Formula; Space group; System; Method; Remark; Atomic volume [A^3/atom]; experimental value
HfVSi2O7; C2; at 1.5 GPa; DFT-HSE06; -; 12; -
Li4IClBr2; I-4; -; DFT (LDA); -; 24; -
GeTe2; P-3m1; -; optB88-vdW; -; 29; -
BiSnSbTe4; R3m; -; optPBE-vdW; -; 35; -
AlTaTi2; Fm-3m; -; LAK; -; 17; -
Sn4AgPd; P4/mmm; -; DFT-r2SCAN; -; 24; -
Ir4NiCo; P4/mmm; -; DFT-r2SCAN; -; 13; -
AlGaInAs3; P3m1; -; DFT-PBEsol; -; 24; -
Al2AgTe3I; Cm; -; MACE-MPA-0 (machine-learned potential); -; 35; -
Pt3Ru2; R-3m; +0.8% (0001) biaxial strain; BEEF-vdW; -; 15; -
Zn4BeS5; I-4m2; -; DFT-PBEsol; -; 18; -
PdFe2Nb3; P4/mmm; -; DFT-r2SCAN; doubtful: the cells may be in different spin or electronic states, so their differences needn't come from the stated change; 15; -
purple plague (Al2Au); -; +2.4% (001) biaxial strain; r2SCAN-L; -; 19; unstrained Al2Au (Fm-3m): volume = 18.00 Å³/atom (diffraction)
Ba2SrH3O3Br3; R3; -1% uniaxial strain along [11-20]; BEEF-vdW; -; 23; -
ZnAuCsTe2; Cmme; -; DFT-r2SCAN; -; 35; -
Zn3Cd4S5Te2; R3m; pressure: 1.5 GPa; PET-MAD-S 1.6 (machine-learned potential); -; 25; -
MgB2GeN4; I-42m; at 8 GPa; TM; -; 8; -
9R perovskite BaSiO3; -; -1.5% uniaxial strain parallel to [1-100]; r2SCAN+D4; -; 12; -
MgCa2SbAs; Cmc2_1; -; DFT-r2SCAN; -; 27; -
CaSe3; Pc; -; DFT-r2SCAN; -; 26; -
InLaOSe2; P4/nmm; -; DFT-r2SCAN; -; 23; -
BeTe; F-43m; -1% uniaxial strain parallel to [001]; SCAN; -; 22; -
Ga4In3SbAs6; Cm; -; DFT-PBEsol; -; 26; -
Pb3Si2C3; Fmm2; -; DFT-r2SCAN; -; 20; -
ZnCu3Sc2Mg2; P-4m2; -; DFT-PBEsol; -; 16; -
MnCaSi2O6; R-3; -3% uniaxial strain parallel to [11-20]; LC-ωPBE; -; 13; unstrained MnCaSi2O6 (C2/c): volume = 11.48 Å³/atom (diffraction)
LiGaSTe; I212121; -; DFT-r2SCAN; -; 24; -
Sn2AgPd2; P-3m1; -; optB88-vdW; -; 21; -
Sn3HfO8; P-4m2; -0.5% uniaxial strain parallel to [001]; rMS-RPBEl; -; 14; -
MgCd4S5; R3m; -; DFT-r2SCAN; -; 25; -
In3Co2Ta3; P-62m; -; DFT-HSE06; -; 17; -
YO2; P-1; -; r2SCAN+rVV10+SOC; -; 13; YO2 (P21/c): volume = 17.16 Å³/atom (diffraction)